First-principles data

[PBE+D3(BJ)] ZrSe2 (zirconium(IV) selenide) (P-3m1): elastic constant C44 = 15.38 GPa
[MACE-MPA-0 (machine-learned potential)] ScAl3O6 (R3): elastic constant C44 = 106.0 GPa, Poisson's ratio (Hill) = 0.268, longitudinal sound velocity vl (polycrystalline) = 9.529 km s⁻¹, polycrystalline transverse sound velocity = 5.368 km s⁻¹, θD from the mean sound velocity = 841.2 K
[r2SCAN] CsCl-type ScAl: elastic constant C44 = 99.06 GPa, Poisson's ratio (Hill) = 0.261
[PBEsol] fluorite-type nickel disilicide: elastic constant C44 = 75.62 GPa, Poisson's ratio (Hill) = 0.352, longitudinal sound velocity vl (polycrystalline) = 6.839 km s⁻¹, polycrystalline transverse sound velocity = 3.272 km s⁻¹, θD from the mean sound velocity = 465.3 K
[MACE-MPA-0 (machine-learned potential)] FeIr6Au (P4/mmm): elastic constant C44 = 156.4 GPa
[PET-OMat-S (machine-learned potential)] Nb5C6 (P63/mcm): elastic constant C44 = 117.2 GPa
[MACE-MPA-0 (machine-learned potential)] RuNiSi4 (R-3m): elastic constant C44 = 21.37 GPa
[PET-OMat-S (machine-learned potential)] TiAl (titanium monoaluminide) (P4/mmm), in the MnAl lattice: elastic constant C44 = 188.2 GPa
[PET-OMat-S (machine-learned potential)] LiSrP (P-62m): elastic constant C44 = 37.80 GPa
[PET-OMAD-S (machine-learned potential)] K4PbTe3 (I4/mcm): elastic constant C44 = 5.72 GPa, Poisson's ratio (Hill) = 0.316, longitudinal sound velocity vl (polycrystalline) = 2.560 km s⁻¹, polycrystalline transverse sound velocity = 1.327 km s⁻¹, θD from the mean sound velocity = 134.7 K
[rSCAN] delta-hafnium(III) nitride: elastic constant C44 = 131.1 GPa, Poisson's ratio (Hill) = 0.254, longitudinal sound velocity vl (polycrystalline) = 6.125 km s⁻¹, polycrystalline transverse sound velocity = 3.516 km s⁻¹, θD from the mean sound velocity = 515.9 K [experiment: C44 150 GPa (295 K, neutron scattering), Poisson's ratio 0.25 (cubic), Debye temperature 421 K (B1, calorimetric, computed per mole of metal atoms only, low-temperature specific heat)]
[PET-MAD-S 1.6 (machine-learned potential)] HfNbC2 (P4/mmm): elastic constant C44 = 138.5 GPa, Poisson's ratio (Hill) = 0.215, longitudinal sound velocity vl (polycrystalline) = 6.834 km s⁻¹, polycrystalline transverse sound velocity = 4.119 km s⁻¹, θD from the mean sound velocity = 596.3 K
[SevenNet-l3i5 (machine-learned potential)] Pd4GeSi3 (R3): elastic constant C44 = 8.09 GPa
[PET-MAD-S 1.6 (machine-learned potential)] Ga5N4As (I-4m2): elastic constant C44 = 78.62 GPa, Poisson's ratio (Hill) = 0.304, calculated Vickers hardness (empirical relation) = 10.16 GPa, longitudinal sound velocity vl (polycrystalline) = 6.285 km s⁻¹, polycrystalline transverse sound velocity = 3.338 km s⁻¹, θD from the mean sound velocity = 470.1 K
[PBEsol] γ′-tetracobalt nitride, in the Mn4N lattice: elastic constant C44 = 84.71 GPa, maximum site-projected spin moment = 1.909 Bohr magnetons [experiment: Co4N (Pm-3m): ordered moment 1.43 μB (film, for Co, 300 K, XMCD)]
[SevenNet-l3i5 (machine-learned potential)] Cr4TiCN4 (P3m1): elastic constant C44 = 111.8 GPa, Poisson's ratio (Hill) = 0.315, longitudinal sound velocity vl (polycrystalline) = 9.225 km s⁻¹, polycrystalline transverse sound velocity = 4.798 km s⁻¹, θD from the mean sound velocity = 780.2 K
[SevenNet-0 (machine-learned potential)] LiFeSb (P4/nmm): elastic constant C44 = 12.89 GPa, Poisson's ratio (Hill) = 0.343, longitudinal sound velocity vl (polycrystalline) = 3.968 km s⁻¹, polycrystalline transverse sound velocity = 1.940 km s⁻¹, θD from the mean sound velocity = 253.9 K
[PET-MAD-S 1.6+D3(BJ) (machine-learned potential)] InGa2Sb3 (P3m1): elastic constant C44 = 20.79 GPa, Poisson's ratio (Hill) = 0.270, calculated Vickers hardness (empirical relation) = 3.934 GPa, longitudinal sound velocity vl (polycrystalline) = 3.827 km s⁻¹, polycrystalline transverse sound velocity = 2.149 km s⁻¹, θD from the mean sound velocity = 228.2 K
[PBEsol] CdHgZnTe3 (P3m1): elastic constant C44 = 13.63 GPa, Poisson's ratio (Hill) = 0.341, longitudinal sound velocity vl (polycrystalline) = 3.124 km s⁻¹, polycrystalline transverse sound velocity = 1.536 km s⁻¹, θD from the mean sound velocity = 161.3 K
[PET-OMat-S (machine-learned potential)] wurtzite boron monophosphide: elastic constant C44 = 137.2 GPa
[PET-MAD-S 1.6 (machine-learned potential)] LaSnPd2 (P4/mmm): elastic constant C44 = 6.80 GPa, Poisson's ratio (Hill) = 0.407, longitudinal sound velocity vl (polycrystalline) = 3.368 km s⁻¹, polycrystalline transverse sound velocity = 1.332 km s⁻¹, θD from the mean sound velocity = 161.7 K
[PET-OMAD-S (machine-learned potential)] IrCuAl4 (P4/mmm): elastic constant C44 = 50.91 GPa
[PBEsol] rock-salt ZrC (Fm-3m): elastic constant C44 = 156.9 GPa, Poisson's ratio (Hill) = 0.207, longitudinal sound velocity vl (polycrystalline) = 8.314 km s⁻¹, polycrystalline transverse sound velocity = 5.051 km s⁻¹, θD from the mean sound velocity = 711.8 K [experiment: C44 159.3 GPa (single crystal, 298 K, carbon-deficient, ZrC0.89 to ZrC0.94), Poisson's ratio 0.196, longitudinal speed of sound 8.24 km/s (298 K), Debye temperature 649 K (calorimetric, per gram-atom of alloy, low-temperature heat capacity)]
[SevenNet-0 (machine-learned potential)] InGa2AlSb4 (R3m): elastic constant C44 = 13.67 GPa, Poisson's ratio (Hill) = 0.344, calculated Vickers hardness (empirical relation) = 2.161 GPa, longitudinal sound velocity vl (polycrystalline) = 3.455 km s⁻¹, polycrystalline transverse sound velocity = 1.687 km s⁻¹, θD from the mean sound velocity = 178.2 K